DFT results

Ca₂PtAu (space group Amm2) by r²SCAN+D3(BJ)-ATM => average volume per atom 23.5 Å^3/atom
Li₂TlI₂Cl (space group I-42m) by HSE06 => average volume per atom 31.6 Å^3/atom
Pt₂Pd₃Cu (space group P4/mmm) by HSE06 => average volume per atom 14.5 Å^3/atom
Ca₂Mn₂VO₈ (space group C2) by HSE06 => average volume per atom 11.6 Å^3/atom
HgB2SnO6 (space group R-3) by LDA => average volume per atom 10.7 Å^3/atom
HfTa₂WC₄ (space group Cm) by r²SCAN => average volume per atom 11.2 Å^3/atom
Hf₃Fe₂In (space group P4/mmm) by PBEsol => average volume per atom 17.1 Å^3/atom
Ta₂Pd (space group Fmmm) by PBEsol => average volume per atom 16.4 Å^3/atom
orthorhombic barium vanadium sulfide by PBEsol => average volume per atom 20.8 Å^3/atom; vs measured: volume 21.73 Å³/atom (diffraction)
Pd₄Sn (space group Fdd2) by PBEsol => average volume per atom 15.7 Å^3/atom
ZrTiAg₈ (space group C2/m) by vdW-DF3-opt2 => average volume per atom 17.4 Å^3/atom
Ti3ZnN (space group P63/mmc) by r²SCAN => average volume per atom 13.6 Å^3/atom
Sn₂Si₃C₄Ge (space group Imm2) by SevenNet-0 (machine-learned potential) => average volume per atom 14.3 Å^3/atom
RuPt (space group P4/nmm) by PBEsol => average volume per atom 14.2 Å^3/atom
InSbS₃Se (space group P1) by PBEsol => average volume per atom 27.6 Å^3/atom
Fe3PtNi4 (space group Cmmm) by MACE-MPA-0 (machine-learned potential) => average volume per atom 12.0 Å^3/atom